crystal, space group, case, functional, remark, bulk elastic modulus [GPa], measured
As2 In2 Sr1, P63/mmc, -, MS2, -, 50, -
orthorhombic KCN, Pmmn, -, "r2SCAN0, Reuss's bound, as under hydrostatic pressure", -, 17, "KCN (NaCl type, Fm-3m): bulk modulus 14.3 GPa"
tetrahedrite Cu12Sb4S13, -, -, BEEF-vdW, -, 48, "bulk modulus 56.4 GPa (cubic tetrahedrite, low-pressure region, synchrotron X-ray diffraction in diamond anvil cell)"
Ba1 Mn2 P2, I4/mmm, -, MS2, -, 55, -
hexagonal close-packed Zr, -, -, BLYP, -, 89, "bulk modulus 92 GPa (hcp (alpha), 300 K, XRD P-V-T data)"
Ca2 Cu1 O3, Immm, -, "BLYP, Reuss's bound, as under hydrostatic pressure", -, 101, -
Au, Fm-3m, -, "PBEsol, Reuss's bound at 300 K, on the crystal relaxed again in that", -, 163, bulk modulus 165 GPa (typical value)
hexagonal close-packed Lu, -, -, BEEF-vdW, -, 47, "bulk modulus 47.6 GPa (hcp, 300 K)"
Be1 Te1, F-43m, r²SCAN-relaxed geometry, "AFQMC, under hydrostatic pressure", "in a supercell of 8 atoms, carried to the infinite crystal by the RPA", 62, bulk modulus 66.8 GPa
wurtzite CdS, P63mc, -, BLYP, -, 46, bulk modulus 60.7 GPa
antifluorite Na2S, Fm-3m, -, vdW-DF2, -, 28, "bulk modulus 49.4 GPa (antifluorite, isothermal, literature value used as model input)"
Cs2 O12 Te1 W3, P63, -, "PBEsol, Reuss's bound, as under hydrostatic pressure", -, 44, -
ulexite (NaCaB5O6(OH)6·5H2O), -, -, revPBE, -, 19, -
β-Mg2Si, -, -, RPBE, -, 52, bulk modulus 55 GPa
skutterudite CoAs3, Im-3, -, "PBEsol, Reuss's bound at 300 K, on the crystal relaxed again in that", -, 125, bulk modulus 101 GPa (skutterudite)
B2 Hf1 O5, P21/c, -, PBEsol, -, 232, "bulk modulus 223 GPa (single crystal, synchrotron single-crystal X-ray diffraction in a diamond anvil cell)"
geikielite (MgTiO3), -, -, "r2SCAN+D3, under hydrostatic pressure", -, 182, "bulk modulus 161 GPa (single crystal, high-pressure single-crystal X-ray diffraction)"
CsH2PO4, P21/m, -, "r2SCAN, Reuss's bound, as under hydrostatic pressure", -, 22, -
Al1 B1 O4 Pb1, Pnma, -, LDA, -, 89, -
scheelite-type PbWO4, I41/a, -, "PET-MAD, Reuss's bound at 300 K, on a structure that the potential relaxed and DFT didn't", -, 70, "bulk modulus 64 GPa (scheelite type, 298 K, K' fixed at 4)"
A7 Sb, -, -, LDA, -, 48, "bulk modulus 40.4 GPa (trigonal, single crystal, 295 K, Reuss value from single-crystal elastic constants)"
scheelite-type BaWO4, I41/a, -, "PET-OMat, Reuss's bound at 300 K, on a structure that the potential relaxed and DFT didn't", -, 50, "bulk modulus 52 GPa (scheelite, 300 K, powder x-ray diffraction under pressure)"
NbSe3, P21/m, -, "AM05, Reuss's bound, as under hydrostatic pressure", -, 3, -
Cu3 Sb1 Se4, I-42m, -, optB88-vdW, -, 60, -
B2 NiAl, Pm-3m, -, PBE0, -, 172, bulk modulus 166 GPa
Al1 Ca1 F6 Li1, P-31c, -, PBE+D3, -, 70, -
Ca3Fe2Si3O12, Ia-3d, -, optB86b-vdW, -, 145, "bulk modulus 157 GPa (andradite, garnet, single crystal, 298 K, adiabatic, 96 mol% andradite)"
α-Sc, -, -, BLYP, -, 52, bulk modulus 56.6 GPa (CRC Handbook value)
PrFe4P12, Im-3, -, HSE06+D3, -, 187, -
NdScO3, Pnma, -, optB86b-vdW, -, 169, -
rocksalt YbAs, -, -, LDA, -, 71, "bulk modulus 85 GPa (295 K, synchrotron powder X-ray diffraction under pressure)"
monoclinic Cu2GeS3, Cc, -, vdW-DF2, -, 55, -